Q: What does r2SCAN+SOC give for CuPd [P3m1]?
A: The electronic DOS in a window of about ±0.2 eV centered on the Fermi energy is 0.543 states/eV per atom and the mean Fermi speed is 5.609 10⁵ m/s.

Q: What does PBEsol give for PdNi3 [Pm-3m] (constrained to the Ni3Fe lattice)?
A: The magnetic moment is 0.6 μ_B/atom.
Experimentally, unstrained Ni0.75Pd0.25 (alloy, Fm-3m) has a saturation moment per atom of 0.59 μB.

Q: What does PBEsol give for SnTi2 [Cmmm]?
A: The enthalpy of formation is -0.4 eV/atom.

Task: estimate the MACE-MPA-0 (machine-learned potential) result for yavapaiite-type ZrBaP2O8.
Answer: mean atomic volume 16 A^3/atom

Task: estimate the PET-OMAD-S (machine-learned potential) result for Al2Nb5TiC4 [P3m1].
Answer: K_0 174 GPa

Q: What does HSE06+BSE give for CaLi2Br4 [C2/m]?
A: The E_b (lowest direct exciton) is 0.791 eV, the lowest dipole-allowed exciton energy is 4.973 eV and the 589 nm refractive index with excitonic contributions included is 1.900.

Q: What does r²SCAN give for PtNb [Amm2] ([001] axis strained uniaxially by -0.5%)?
A: The calculated band gap is 0.0 eV.
When unstrained PtNb (phase not stated) is measured, the band gap is 0 eV (a metal, no gap).

Task: estimate the r²SCAN result for NbY3N4 [Cmmm].
Answer: D_calc 6.480 g/cm³, mean distance to the closest neighbouring atom 2.313 Å, cell parameter a 6.737 Å, unit cell dimension b 9.462 Å, length of lattice vector c 3.342 Å and average distance from the Y site to its 6 nearest neighbors 2.405 Å